{"formula": "Sn2SiSe3S", "sg": "No. 9", "xc": "r²SCAN", "average volume per atom [Å3/atom]": 29.3}
{"formula": "Ga2AlAsP2", "sg": "No. 20", "xc": "rev-vdW-DF2", "average volume per atom [Å3/atom]": 21.7}
{"formula": "InGeTe2", "sg": "No. 74", "xc": "PBEsol", "average volume per atom [Å3/atom]": 27.4}
{"formula": "TiVCSi", "sg": "No. 164", "case": "-0.8% axial strain in the [0001] direction", "xc": "PBEsol", "average volume per atom [Å3/atom]": 11.7}
{"formula": "Pt2Ge2TeSe", "sg": "No. 4", "xc": "HSE06", "average volume per atom [Å3/atom]": 19.4}
{"formula": "φ-AgIn2", "sg": "No. 140", "xc": "LDA", "average volume per atom [Å3/atom]": 21.0, "experimental value": "volume = 22.17 Å³/atom (diffraction)"}
{"formula": "NbWZr2S8", "sg": "No. 156", "case": "pressure: 1 GPa", "xc": "r2SCAN+D3(BJ)", "average volume per atom [Å3/atom]": 20.0}
{"formula": "Mn3FeCo4", "sg": "No. 139", "xc": "MACE-MPA-0 (machine-learned potential)", "average volume per atom [Å3/atom]": 11.1}
{"formula": "ErZrCo2", "sg": "No. 225", "case": "-3% (110) biaxial strain", "xc": "HSE06", "average volume per atom [Å3/atom]": 17.3}
{"formula": "NiCu6", "sg": "No. 12", "xc": "MACE-MPA-0 (machine-learned potential)", "average volume per atom [Å3/atom]": 11.9}
{"formula": "MgYRh2Si2", "sg": "No. 164", "xc": "MACE-MPA-0 (machine-learned potential)", "average volume per atom [Å3/atom]": 17.1}
{"formula": "In3Ga3PAs5", "sg": "No. 146", "case": "-1% axial strain in the [0001] direction", "xc": "MACE-MPA-0 (machine-learned potential)", "average volume per atom [Å3/atom]": 26.2}
{"formula": "Au2HgSnS2Te2", "sg": "No. 42", "xc": "PBEsol", "average volume per atom [Å3/atom]": 27.9}
{"formula": "CV2", "sg": "P-3m1", "case": "+1.2% uniaxial strain along [0001]", "xc": "HSE06", "average volume per atom [Å3/atom]": 10.6, "experimental value": "unstrained CV2 (Pbcn): volume = 10.99 Å³/atom (diffraction)"}
{"formula": "RuCrAs2", "sg": "Pmc21", "xc": "SevenNet-0 (machine-learned potential)", "average volume per atom [Å3/atom]": 15.5}
{"formula": "C5H5NO3", "sg": "No. 62", "case": "pressure: 4 GPa", "xc": "r2SCAN+D3(BJ)", "average volume per atom [Å3/atom]": 8.1, "experimental value": "C5H5NO3 (Pnma) at ambient pressure: volume = 10.29 Å³/atom (293 K, diffraction)"}